According to SevenNet-l3i5 (machine-learned potential), stannite Ag2ZnSiSe4 has an atomic volume of 25.0 Å³/atom.
According to r2SCAN, rhombohedral Ge7S6Te [R-3m] has an atomic volume of 20.5 Å³/atom.
At the PBEsol level, orthorhombic CaSO [Imm2] shows an atomic volume of 17.7 Å³/atom.
According to PBEsol, tetragonal TaO [P4/nmm] has an atomic volume of 11.3 Å³/atom. Measurements on TaO (Fm-3m) find a volume of 10.50 Å³/atom (diffraction).
According to rVV10, trigonal Hf2TaZrS8 [P3m1] has an atomic volume of 22.1 Å³/atom.
At the HSE06 level, monoclinic ScBi3Ru2O9 [C2/m] shows an atomic volume of 13.1 Å³/atom.
According to rev-vdW-DF2, 2H-SnS2 [P-3m1] has an atomic volume of 23.0 Å³/atom.
According to r2SCAN, monoclinic Ir8Ni3 [C2/m] (uniaxial strain ∥ [001]: +0.75%) has an atomic volume of 13.4 Å³/atom.
At the r2SCAN level, VZrCN [R3m] (+1% uniaxial strain along [0001]) shows an atomic volume of 10.7 Å³/atom.
At the rev-vdW-DF2 level, monoclinic ZrSnS4 [C2/m] shows an atomic volume of 22.9 Å³/atom.
At the LDA level, cubic NbCoNiAl [F-43m] (ε_biax = -1.5% in the (001) plane) (remark: doubtful) shows an atomic volume of 12.4 Å³/atom.
According to SevenNet-l3i5 (machine-learned potential), tetragonal Mg2Zr2PdPtIn2 [P-4m2] has an atomic volume of 19.7 Å³/atom.
According to EAM (force field), orthorhombic AlCo [Pnma] (remark: doubtful: it relaxed to a cell whose proportions differ from the given one's by over 8%) has an atomic volume of 13.4 Å³/atom.
According to AM05, BaPb2Te3 [P-3m1] (+1% biaxial strain in the (0001) plane) has an atomic volume of 37.0 Å³/atom.
At the r2SCAN+D3(BJ) level, monoclinic Te2O2SeS [Pm] (ε_biax = -1% in the (001) plane) shows an atomic volume of 19.4 Å³/atom.
At the HSE06 level, trigonal Nb3Al2Mo4 [P-3m1] (uniaxial strain ∥ [1-100]: -4.5%) shows an atomic volume of 16.0 Å³/atom.
According to PBEsol, orthorhombic Ba2Ti2O5 [Pmmm] has an atomic volume of 14.0 Å³/atom.
According to HSE06, B2 NiMn [Pm-3m] has an atomic volume of 13.0 Å³/atom. In experiments on NiMn (Pm-3m), the volume is 13.23 Å³/atom (diffraction).
According to PET-MAD-S 1.6 (machine-learned potential), rhombohedral In3GaNAs3 [R3m] (under 4 GPa) has an atomic volume of 22.7 Å³/atom.
According to r2SCAN, triclinic CsRbCd2SbAs [P1] has an atomic volume of 33.5 Å³/atom.
According to r2SCAN, tetragonal La2Cu3Sn6 [I4mm] has an atomic volume of 24.0 Å³/atom.
According to OFR2, YInOTe2 [P4/nmm] has an atomic volume of 25.6 Å³/atom.
According to PBEsol, monoclinic Al3GaO4 [C2] (ε_biax = +1% in the (001) plane) has an atomic volume of 13.1 Å³/atom.
At the HSE06+D3(BJ) level, triclinic ZrTiS6 [P-1] shows an atomic volume of 18.6 Å³/atom.